anatase TiO2 (I41/amd): calculated and measured properties

### Lattice constant a
| source | value | notes |
|---|---|---|
| DFT-PBE | 3.803 Å | calculated |
| r2SCANh | 3.766 Å | calculated |
| B3LYP | 3.781 Å | calculated |
| vdW-DF3-opt2 | 3.789 Å | calculated |
| PBE0 | 3.76 Å | calculated |
| DFT (LDA) | 3.747 Å | calculated |
| DFT-PBEsol | 3.773 Å | calculated |
| vdW-DF-cx | 3.788 Å | calculated |
| rVV10 | 3.814 Å | calculated |
| r2SCAN+D4 | 3.771 Å | calculated |
| DFT-r2SCAN | 3.786 Å | calculated |
| DFT-HSE06 | 3.761 Å | calculated |
| r2SCAN+rVV10 | 3.776 Å | calculated |
| PBE+D3 | 3.788 Å | calculated |
| lab | 3.793 Å | anatase |

### Thermal expansion at 300 K
| source | value | notes |
|---|---|---|
| PET-OMAD, quasi-harmonic to first order (on a structure that the potential relaxed and DFT didn't), by a learned potential | 8.1 10⁻⁶/K | calculated |
| PET-OMAD-S (machine-learned potential) | 6.037 10⁻⁶/K | calculated |
| PBEsol, quasi-harmonic to first order | 5.8 10⁻⁶/K | calculated |
| DFT-PBEsol | 5.021 10⁻⁶/K | calculated |
| DFT-r2SCAN | 4.915 10⁻⁶/K | calculated |
| lab | 10.2 10⁻⁶/K | anatase, polycrystal |
| lab | 5.78 10⁻⁶/K | 298.15 K, synchrotron powder X-ray diffraction |

### Lattice constant c
| source | value | notes |
|---|---|---|
| AM05 | 9.586 Å | calculated |
| revPBE | 9.775 Å | calculated |
| DFT-PBEsol | 9.563 Å | calculated |
| DFT-r2SCAN | 9.59 Å | calculated |
| rVV10 | 9.681 Å | calculated |
| vdW-DF-cx | 9.5 Å | calculated |
| r2SCAN+D3(BJ) | 9.533 Å | calculated |
| DFT-PBE | 9.705 Å | calculated |
| vdW-DF3-opt2 | 9.554 Å | calculated |
| PBE0 | 9.582 Å | calculated |
| rev-vdW-DF2 | 9.571 Å | calculated |
| DFT-HSE06 | 9.588 Å | calculated |
| DFT (LDA) | 9.466 Å | calculated |
| B3LYP | 9.708 Å | calculated |
| lab | 9.515 Å | anatase |
| lab | 9.502 Å | anatase, single crystal, diffraction |